{"formula": "BN", "sg": "P-6m2", "measured": "BN (hexagonal layered, P63/mmc): smallest direct gap 6.36 eV (film, 300 K, photocurrent excitation spectroscopy)", "xc": "HSE06", "calculated smallest direct gap [eV]": 5.839}